SnGeTe2, S substituting for Te (5-fold site) in a sheet, 1 in 18 by HSEsol => calculated largest eigenvalue gap in the neighborhood of the Fermi level 1.332 eV, calculated E_LUMO − E_HOMO 1.332 eV
Al₃As₅B₂ (No. 119), neutral B vacancy, supercell of 50 atoms by HSE06 => calculated largest eigenvalue gap in the neighborhood of the Fermi level 0.876 eV, calculated E_LUMO − E_HOMO 0.000 eV
lutetium disilicate (No. 12), Nb on the Si site, 1 out of 6 by HSE06 => calculated largest eigenvalue gap in the neighborhood of the Fermi level 4.085 eV, calculated E_LUMO − E_HOMO 2.010 eV, net magnetic moment of the simulation cell (spin only) 1 μ_B; vs expt.: undoped Lu2Si2O7 (C2/m): optical gap 7.15 eV (10 K, exciton peak in synchrotron VUV luminescence excitation)
Cd₂GeP₄Si (No. 82), Sn on the P site, 1 out of 20 by DSH (remark: doubtful: the k-mesh, or the interpolation on it, may be too coarse) => calculated largest eigenvalue gap in the neighborhood of the Fermi level 0.729 eV, calculated E_LUMO − E_HOMO 0.729 eV
HgC₄N₂H₄Br₂ (No. 12), neutral Br vacancy, supercell of 26 atoms by GW (G0W0 from r2SCAN) (remark: doubtful) => calculated largest eigenvalue gap in the neighborhood of the Fermi level 1.885 eV
BaSe₄SrTi (No. 11), Al on the Ti site, 1 out of 4 by HSE06 => calculated largest eigenvalue gap in the neighborhood of the Fermi level 2.075 eV, calculated E_LUMO − E_HOMO 0.000 eV
kesterite AZTS by ωB97X => calculated largest eigenvalue gap in the neighborhood of the Fermi level 6.157 eV, calculated E_LUMO − E_HOMO 6.157 eV
BiLaNa₂Te₄ (No. 10), Zr on the La site, 1 out of 4 by HSE06 => calculated largest eigenvalue gap in the neighborhood of the Fermi level 1.206 eV, calculated E_LUMO − E_HOMO 0.482 eV, net magnetic moment of the simulation cell (spin only) 1 μ_B, maximum site-projected spin moment 0.708 μ_B
PdNiF6 (R-3), Pt substituting for Ni, 1 in 4 by HSE06 => calculated largest eigenvalue gap in the neighborhood of the Fermi level 2.073 eV, calculated E_LUMO − E_HOMO 0.000 eV, net magnetic moment of the simulation cell (spin only) 4 μ_B, maximum site-projected spin moment 1.846 μ_B
Ag₄Ge₂HgS₇ (No. 9), Au on the Ag site (site 2 of 4), 1 out of 8 by HSE06 => calculated largest eigenvalue gap in the neighborhood of the Fermi level 1.847 eV, calculated E_LUMO − E_HOMO 1.847 eV
Ga4PAsSb2 (Pmm2), neutral As-on-Ga antisite (next to 2 P and 2 Sb), 32-atom cell by r²SCAN => calculated largest eigenvalue gap in the neighborhood of the Fermi level 0.335 eV, calculated E_LUMO − E_HOMO 0.335 eV
InSb2O4Br (P4/mmm), Se substituting for Br, 1 in 4 by LDA => calculated largest eigenvalue gap in the neighborhood of the Fermi level 0.457 eV, calculated E_LUMO − E_HOMO 0.000 eV
Sb₂Se₂Te (No. 160) by rVV10 => calculated largest eigenvalue gap in the neighborhood of the Fermi level 0.290 eV, calculated E_LUMO − E_HOMO 0.290 eV
Cl₅CoCs₃ (No. 140) by r2SCANh => calculated largest eigenvalue gap in the neighborhood of the Fermi level 3.824 eV, calculated E_LUMO − E_HOMO 3.824 eV, maximum site-projected spin moment 2.638 μ_B; vs expt.: ordered moment 3.2 μB (tetragonal, for Co, neutron diffraction)
thortveitite-type scandium digermanate, vanadium on the Ge site, V doping level: 25% by HISS => calculated largest eigenvalue gap in the neighborhood of the Fermi level 4.238 eV, calculated E_LUMO − E_HOMO 4.238 eV, net magnetic moment of the simulation cell (spin only) 1 μ_B, maximum site-projected spin moment 0.807 μ_B
Cd₄MgO₈Zn₃ (No. 156), neutral Zn-on-Cd antisite (site 2 of 4), supercell of 48 atoms by r²SCAN => calculated largest eigenvalue gap in the neighborhood of the Fermi level 0.334 eV, calculated E_LUMO − E_HOMO 0.334 eV